First-principles data

WMoTiO9 in P4mm, no. 99 | PBEsol | average volume per atom: 13.9 Å³ per atom
CdCu2SiS4 in I-42m, no. 121 | r²SCAN | average volume per atom: 19.1 Å³ per atom [expt.: CdCu2SiS4 (Pmn21): volume 19.24 Å³/atom (diffraction)]
gray tin (Sn) | r²SCAN | average volume per atom: 35.4 Å³ per atom [expt.: volume 34.19 Å³/atom (diffraction)]
PbIn2Cl2Br2 in C2/m, no. 12, +2.4% biaxial strain in the (001) plane | LDA | directional harmonic mean hole mass ⟨1/mh*⟩⁻¹: 0.723 mₑ
WVGe4 in C2/m, no. 12, -2.4% biaxial strain in the (100) plane, other dimensions held | PBEsol | mean density of states in a window of roughly ±0.2 eV centred on EF: 0.355 states/eV per atom | total energy per atom referenced to zero strain: 23.87 meV atom⁻¹ | mean biaxial stress (tension positive): -11.40 GPa
Ag2La2CaSrTe6 in Pm, no. 6 | HSE06 | E_form: -1.45 eV per atom
CuMg7O8 in R-3m, no. 166, at 10 GPa | r²SCAN | ΔV/V0: -5.047 %
Hg3MgSeTe3 in R3m, no. 160 | r²SCAN | E_form: -0.46 eV per atom
HfAl2BaO6 in R-3, no. 148 | LC-ωPBE | theoretical band gap Eg: 11.03 eV
MoNiMn2O6 in R3, no. 146, at 2 GPa | PBEsol (remark: doubtful) | average volume per atom: 9.6 Å³ per atom
In3Ga2P2As3 in Imm2 | PET-OMat-S (machine-learned potential) | Debye characteristic temperature from elastic data: 284.3 K
In2ZnGeN4 in I-42m, no. 121 | vdW-DF2 | B0: 115 GPa
Au8SiGe3S12 in P1, no. 1, on the lattice of Ag8SiGe3S12 | PBEsol | directional harmonic mean hole mass ⟨1/mh*⟩⁻¹: 0.930 mₑ
C2H4N2S2 in P21/c, no. 14, at 4 GPa | r2SCAN+D3(BJ) (remark: doubtful) | CBM effective mass: 1.89 mₑ
Co2C in Pbcn | r2SCAN+rVV10 | theoretical band gap Eg: 0.00 eV
In3Co4Mn in R-3m, no. 166, +1.5% biaxial strain in the (0001) plane | r²SCAN | net magnetic moment μ: 0.97 μB per atom
PdMn in P4/mmm, no. 123, +1% biaxial strain in the (001) plane | PBEsol (remark: not the ground state) | net magnetic moment μ: 2.19 μB per atom
InZnGeAs3 in Cm, no. 8, -1.5% biaxial strain in the (001) plane | r²SCAN | mean density of states in a window of roughly ±0.2 eV centred on EF: 0.011 states/eV per atom | total energy per atom referenced to zero strain: 4.104 meV atom⁻¹ | mean biaxial stress (tension positive): -1.795 GPa
Cu3BaO4 in Cmmm, no. 65, +1.5% uniaxial strain along [001] | PBEsol | average volume per atom: 14.9 Å³ per atom [expt.: unstrained Cu3BaO4 (Cmmm): volume 14.80 Å³/atom (diffraction)]
beta-WB in Cmcm, +1.6% uniaxial strain along [010] | BEEF-vdW | average volume per atom: 10.6 Å³ per atom [expt.: unstrained WB (I41/amd): volume 10.27 Å³/atom (diffraction)]
CdAgTlS2 in P2/c, no. 13 | LDA (remark: doubtful: it includes the strain energy of another functional's geometry) | E_form: -0.29 eV per atom
HgTe in P63/mmc, at 4 GPa | PBEsol | average Fermi velocity: 4.054 10⁵ m/s
Co3CrS4 in P-43m, no. 215, +2% biaxial strain in the (001) plane | rSCAN | theoretical band gap Eg: 0.00 eV
CrCsP2S7 in C2, no. 5 | LDA+U | largest local spin magnetic moment μ_spin: 3.132 Bohr magnetons